DFT-HSE06 run on HfO8Ti2Zr (space group Cm, #8) finished: computed widest gap near the Fermi level = 4.331 eV, computed gap between filled and empty levels = 4.331 eV
DFT-HSE06 run on titanium(IV) oxide (space group Pnma, #62), (001) facet, slab thickness = 9.1 Å finished: computed band gap = 3.88 eV; vs observed: bulk TiO2 (phase not stated): band gap = 3.2 eV (pure)
optB88-vdW run on In2N8Sc5Y (space group R3m, #160), substitutional Si impurity at the N site (Si(N)) (site 7 of 8), 1 out of 24 (remark: doubtful: the moment doesn't fit the electron count, so bands are partly filled on this k-mesh) finished: net spin moment of the cell = 0.882 μB, largest spin moment on one atom = 0.235 μB
DFT-r2SCAN run on AuGaLi2 (space group F-43m, #216) finished: density of states within about 0.2 eV of the Fermi level = 0.281 states/eV per atom, mean Fermi velocity = 10.88 10⁵ m/s
DFT-PBE run on Li2MgBi (space group P4/mmm) (remark: doubtful: the cell and its end members may not have kept one structure) finished: energy of mixing from LiBi and LiMg in the P4/mmm structure = -126.4 meV/atom
DFT-PBE run on C2GeSi2Sn (space group P3m1, #156), (11-20) facet, slab thickness = 3.5 Å finished: computed band gap = 0.58 eV
DFT-PBE run on ordered W0.5Mo0.5O3 (space group P4cc, #103) finished: computed band gap = 0.75 eV
DFT (LDA) run on Al2AsGaP2 (space group Imm2, #44), (010) facet, slab thickness = 7.8 Å finished: ionization energy = 5.62 eV
DFT-r2SCAN run on MgZn3O4 (space group Cm), under -2.4% of biaxial strain in the (11-20) plane finished: computed widest gap near the Fermi level = 1.680 eV, computed gap between filled and empty levels = 1.680 eV; vs observed: Mg0.25Zn0.75O (alloy, wurtzite, P63mc): band gap = 3.8 eV (film, 300 K, optical absorption)
DFT-PBEsol run on disilicon dinitride oxide (space group Cmc21, #36), substitutional Ga impurity at the Si site (Ga(Si)), Ga doping level: 12.5% finished: lattice constant a = 9.067 Å, lattice constant b = 5.546 Å, lattice constant c = 4.939 Å, mean distance from the doped site to its 4 nearest neighbours = 1.868 Å, change in volume per atom = 3.474 %
DFT-PBEsol run on PtSn4 (space group Ccce), (001) surface, 12.8 Å film finished: mean distance to the nearest neighbour = 2.693 Å, distance between the film's outermost nuclei = 11.64 Å, shortest distance between two atoms = 2.627 Å
DFT-PBEsol run on stannic selenide (space group I-42d, #122), (110) facet, slab thickness = 10.2 Å finished: computed smallest direct gap = 1.090 eV; vs observed: bulk SnSe2 (CdI2 type (C6), P-3m1): smallest direct gap = 1.62 eV (direct transition, optical absorption)